DFT results

rhenium chloride ReCl$_3$ (No. 166) | B3LYP (remark: it relaxed far from the starting structure) | formation enthalpy: -0.8 eV/atom [experiment: formation enthalpy -263.8 kJ/mol (298 K)]
spinel Cr$_2$FeO$_4$ | DFT (LDA) | formation enthalpy: -1.8 eV/atom [experiment: formation enthalpy -1450 kJ/mol (298 K, thermochemical tables)]
Tl3AsSe3 (R3m) | rev-vdW-DF2 | formation enthalpy: -0.3 eV/atom
barium cobalt fluoride BaCoF$_4$ (No. 36) | r2SCAN0 | formation enthalpy: -3.6 eV/atom
B2 AuY (No. 221) | r2SCAN+D3 | formation enthalpy: -0.9 eV/atom
C40 CrSi$_2$ (No. 180) | AM05 | formation enthalpy: -0.5 eV/atom [experiment: formation enthalpy -80 kJ/mol (298 K)]
CePt2 (Fd-3m) | revPBE+D3 | formation enthalpy: -0.9 eV/atom
cubic Ag$_3$PO$_4$ | DFT (LDA) | formation enthalpy: -1.2 eV/atom [experiment: formation enthalpy -990 kJ/mol (cubic, 298 K)]